r²SCAN predicts that In2Ga5N7 in I-4m2 has a direction-averaged hole mass m_h (harmonic mean) of 0.308 m0.
PBEsol gives O1 Zn1 in R3m, rhombohedral a volume per atom of 11.8 Å³/atom. Experiment gives O1 Zn1 (P63mc) a volume of 11.80 Å³/atom (diffraction).
HSE06 gives stannite Cu₂CdSnTe₄ (+0.8% uniaxial strain along [001]) a theoretical energy band gap of 0.73 eV.
rMS-RPBEl gives wurtzite AlN (-0.8% biaxial strain in the (11-20) plane) a volume per atom of 10.5 Å³/atom. Measurements on unstrained AlN (P63mc) find a volume of 10.43 Å³/atom (diffraction).
HSE06+BSE gives Ba2 Nb2 O8 Sr1 in R3̄m, rhombohedral (on the lattice of Ba2SrV2O8) a binding energy E_b of the lowest-energy direct exciton of 1.004 eV, an E_X (lowest bright state) of 5.389 eV and a refractive index n at 589 nm with electron-hole interaction of 2.030.
mBEEF predicts that Hf1 Hg3 N6 Ti2 in C2/m, monoclinic has a theoretical energy band gap of 0.56 eV.
PET-OMAD-S (machine-learned potential) predicts that Al1 Ga1 N2 in Pmmn, orthorhombic (+1.5% shear strain between [010] and [001]) has an energy difference ΔE with respect to the unstrained lattice of 1.481 meV per atom and a τ of 3.577 GPa.
r2SCAN+rVV10 gives Hf1 Ni4 Si4 Ta1 in Cmmm, orthorhombic a volume per atom of 12.9 Å³/atom.